Simulation summary

Calculations on SiC (P3m1) with PET-MAD-S 1.6 (machine-learned potential) yield a volume of 10.4 Å³ per atom. Measurements on SiC (R3m) find a volume of 10.36 Å³/atom (diffraction).
Calculations on ordered ScSbS₁.₅Te₁.₅ (P2/m) with BEEF-vdW yield a volume of 29.4 Å³ per atom.
Calculations on Bi₂Ba (P2₁/m) with hybrid DFT (HSE06) yield a volume of 37.9 Å³ per atom.
Calculations on zinc blende Si₀.₅Sn₀.₅ (+1.5% (111) biaxial strain) with DFT (PBEsol) yield a volume of 27.6 Å³ per atom.
Calculations on ordered MgSb₀.₅As₁.₅ (Cmc2₁) (1 GPa) with MACE-MPA-0 (machine-learned potential) yield a volume of 27.9 Å³ per atom.
Calculations on InHg₂CuS₄ (Cm) with DFT (PBEsol) yield a volume of 23.0 Å³ per atom.
Calculations on GaZnAu₄Ce (P4/nmm) with PET-OMat-S (machine-learned potential) yield a volume of 19.8 Å³ per atom.
With PBEsol+U, we obtain for potassium manganese chloride (Pm-3m) a volume of 25.1 Å³ per atom.
With EAM (force field), we obtain for Co3Ni2 (P-3m1) a volume of 11.1 Å³ per atom.
With DFT (PBEsol), we obtain for HgCdAgBSe₄ (I-4) a volume of 23.4 Å³ per atom.
Calculations on C₇H₄BrNO (P2₁) (1 GPa) with PET-MAD-S 1.6+D3(BJ) (machine-learned potential) yield a volume of 10.7 Å³ per atom. When C7H4BrNO (P21) at ambient pressure is measured, the volume is 11.71 Å³/atom (100 K, diffraction).
With PET-MAD-S 1.6+D3(BJ) (machine-learned potential), we obtain for ZrTi3S8 (R-3m) a volume of 20.5 Å³ per atom.
With DFT (PBEsol), we obtain for VCa₃N₃ (Cmcm) a volume of 15.5 Å³ per atom. Experimentally, it has a volume of 16.04 Å³/atom (diffraction).
With DFT (r2SCAN), we obtain for Rb₂TeCl₄Br₂ (I4/mmm) a volume of 32.1 Å³ per atom.
Calculations on niobium monosulfide (P-6m2) (+1% (10-10) biaxial strain) with DFT (PBEsol) yield a volume of 15.3 Å³ per atom. When unstrained NbS (P-6m2) is measured, the volume is 15.55 Å³/atom (diffraction).
With DFT (r2SCAN), we obtain for BiLuSr₂O₆ (C2/m) (+1.6% (010) biaxial strain) a volume of 15.0 Å³ per atom.
Calculations on Sn₃Mg (Pm-3m) with PET-OMat-S (machine-learned potential) yield a volume of 26.3 Å³ per atom.
With DFT (LDA), we obtain for fcc iridium (-3% (110) biaxial strain) a volume of 13.2 Å³ per atom. In the lab, unstrained Ir (Fm-3m) shows a volume of 14.15 Å³/atom (diffraction).
With BLYP, we obtain for Sr₂GeS₃ (C2/c) a volume of 27.8 Å³ per atom.
Calculations on CaAgSb (Pnma) (+1.5% biaxial strain in the (001) plane) with optB88-vdW yield a volume of 25.5 Å³ per atom. Experiment gives unstrained CaAgSb (Pnma) a volume of 24.75 Å³/atom (diffraction).
With PET-OMAD-S (machine-learned potential), we obtain for Sn₄AuPt₂ (R-3m) a volume of 21.7 Å³ per atom.
With r²SCAN+D3(BJ), we obtain for C₆Cl₂N₂S₄ (P2₁/c) (8 GPa) a volume of 13.1 Å³ per atom. In the lab, C6Cl2N2S4 (P21/c) at ambient pressure shows a volume of 16.90 Å³/atom (293 K, diffraction).
With DFT (PBEsol), we obtain for tantalum dioxide (I4₁/a) a volume of 11.6 Å³ per atom. Measurements on it find a volume of 11.31 Å³/atom (diffraction).
Calculations on wurtzite copper hydride (-1.2% (0001) biaxial strain) with SevenNet-l3i5+D3(BJ) (machine-learned potential) yield a volume of 7.6 Å³ per atom. As measured, unstrained CuH (P63mc) has a volume of 8.36 Å³/atom (diffraction).